Calculated properties

AlMgKP2 (space group I-4m2), element: K by PBEsol, harmonic => 1D u_rms (K, 298 K, PBEsol) 0.180 Å
Ca3P3N7 (space group P2/c) by r²SCAN => crystal density 3.22 g cm⁻³, formation energy ΔEcp relative to the most competing phases 16 meV/atom, cohesive energy (E_coh) 5.00 eV/atom
Cu3KTe2 (space group C2/m) by HSE06 => theoretical bandgap energy 1.16 eV
Mg3TeSeS (space group Cc) by a fit to the RPA's screening (on r²SCAN's bands) => screening wave vector 1.14 Å⁻¹
Hg2ReO4(OH) (space group P-1) by r²SCAN => magnetic moment per atom 0.00 μB/atom
InAgTe2 (space group R-3m) by r²SCAN => atomic volume 27.2 Å³ per atom; vs lab value: InAgTe2 (I-42d): volume 33.02 Å³/atom (diffraction)
FeV2O4 (space group Fddd) by PBE+U => magnetic moment per atom 0.00 μB/atom; vs lab value: FeV2O4 (spinel, Fd-3m): saturation moment per atom 0.151 μB (4 K)
Fe2CrO3F3 (space group P-1) by r²SCAN+U => formation energy from the elements -2.23 eV/atom
Be5SiB3 (space group Imm2) by PBE => atomic volume 8.4 Å³ per atom
Ti2CsSe4 (space group R-3m), nonmagnetic calculation by PBE => formation energy from the elements -1.25 eV/atom
RuAgLa2O6 (space group Pnnm) by r²SCAN => magnetic moment per atom 0.00 μB/atom
Sc3Bi (space group Pm-3m) by PBE => formation energy from the elements -0.32 eV/atom